Calculated properties

Crystal  Symmetry  System  lab value  Functional  Remark  Result
VCo$_{4}$Pt  P6/mmm  -  -  r²SCAN + spin-orbit coupling  -  magnetocrystalline anisotropy constant -3.17 MJ/m³; magnetic anisotropy energy (MAE) -0.29 meV per magnetic atom
Sc$_{2}$CrPd$_{9}$  P4/mmm  -  -  r²SCAN + spin-orbit coupling  -  m$_{L}$(Cr) with spins along the c direction 0.004 Bohr magnetons; local orbital moment on Cr for spin quantisation along the a axis -0.006 Bohr magnetons
La$_{5}$AuSn$_{3}$  P6$_{3}$/mcm  -  -  r2SCAN  -  main component V$_{zz}$ of the EFG tensor at Au -1.98 ×10²¹ V/m²; asymmetry parameter of the electric field gradient at Au 0.00; abs(C$_{Q}$) for Au 26.2 MHz; highest Au NQR frequency 13.1 MHz
FeCoPt$_{2}$  I4/mmm  -  -  r²SCAN + spin-orbit coupling  -  m$_{L}$(Fe) with spins along the c direction 0.069 Bohr magnetons; m$_{L}$(Pt) with spins along the c direction 0.073 Bohr magnetons; local orbital moment on Fe for spin quantisation along the a axis 0.085 Bohr magnetons; local orbital moment on Co for spin quantisation along the a axis 0.072 Bohr magnetons; local orbital moment on Pt for spin quantisation along the a axis 0.078 Bohr magnetons
BiInTe  Pnma  mobile holes (h⁺)  -  r²SCAN + spin-orbit coupling  The undoped crystal's own electrons and holes change the coefficient by 10 μV/K or more up to 10¹⁹ per cm³ at 600 K and up to 10²⁰ at 900 K, and the second set's often at heavier doping and lower temperature too. Those values, of which some even have their sign reversed, hang on the gap, and on giving electrons and holes the same relaxation time. r2SCAN usually makes a gap too narrow. HSE06 gives these bands a gap of 0.37 eV  900 K Seebeck coefficient when doped to 1e+19 carriers per cubic centimeter -6 uV/K
PtCr$_{2}$Te$_{6}$  P$\bar{3}$1m  -  -  r²SCAN + spin-orbit coupling  -  magnetocrystalline anisotropy constant -3.25 MJ/m³; magnetic anisotropy energy (MAE) -2.4 meV per magnetic atom
InRhIrO6  P-31c  193Ir Mössbauer spectrum  -  r2SCAN  -  Ir isomer shift relative to Ir metal 0.10 mm/s; quadrupole splitting (QS) at the Ir site 1.29 mm/s; main component V$_{zz}$ of the EFG tensor at Ir 8.40 ×10²¹ V/m²; asymmetry parameter of the electric field gradient at Ir 0.00
CaRhF$_{6}$  R$\bar{3}$  -  -  GW (G₀W₀@r²SCAN)  -  calculated band gap 2.4 eV
BaCuSeF  P4/nmm  at the r2SCAN geometry  band gap 3.0 eV (optical measurement)  G₀W₀@PBE  -  calculated minimum direct band gap 2.81 eV
La$_{2}$Rh$_{3}$IrSb$_{4}$  P$\bar{4}$m2  -  -  r2SCAN  -  abs(C$_{Q}$) for Ir 311 MHz; highest Ir NQR frequency 155 MHz
NdCuW$_{2}$O$_{8}$  P$\bar{1}$  -  -  GW (G₀W₀@r²SCAN)  4f levels left out  calculated minimum direct band gap 2.87 eV; calculated E$_{gap}$ with SO coupling 2.69 eV; calculated minimum vertical band gap in the presence of SOC 2.82 eV
anti-Ruddlesden-Popper Ba$_{4}$Sb$_{2}$O  I4/mmm  electron carriers  -  HSE06 + spin-orbit coupling  -  largest ratio of power factor to scattering time at 900 K 15 ×10¹⁰ W/(m K² s)